Simulation summary

Task: estimate the PET-OMAD-S (machine-learned potential) result for AlAuSTe (R3m, #160).
Answer: incompressibility 50 GPa

Q: What does MACE-MPA-0 (machine-learned potential) give for WTaAl4 (Imma)?
A: The lowest zone-center optical phonon frequency (negative if imaginary) is 61.23 cm^-1.

Q: What does LDA+U give for an isolated sheet of CuAuO4F2 (remark: doubtful)?
A: The hole effective mass (harmonic mean over directions) is 2.765 m_e.

Q: What does PBE+D3(BJ) give for Sn4S5Se3 (Cm)?
A: The average volume per atom is 24 Å³ per atom.

Task: estimate the PBE+U result for VPO5 (C2/m, #12).
Answer: computed minimum vertical band gap 2.289 eV

Task: estimate the MACE-MPA-0 (machine-learned potential) result for AlBSb2 (R3m, #160).
Answer: formation enthalpy 0.3 eV per atom

Q: What does PBEsol give for SnSi5C2Ge4 (Pm, #6) (-0.5% (001) biaxial strain)?
A: The average in-plane stress (tensile positive) is -0.947 GPa.

Q: What does PBE give for NiPtCoFe (Pmmm, #47) (-0.75% (001) biaxial strain)?
A: The magnetic moment is 1.4 μB per atom.
Experiment gives unstrained NiPtCoFe (alloy, Fm-3m) a saturation moment per atom of 1.452 μB (50 K, isothermal magnetization).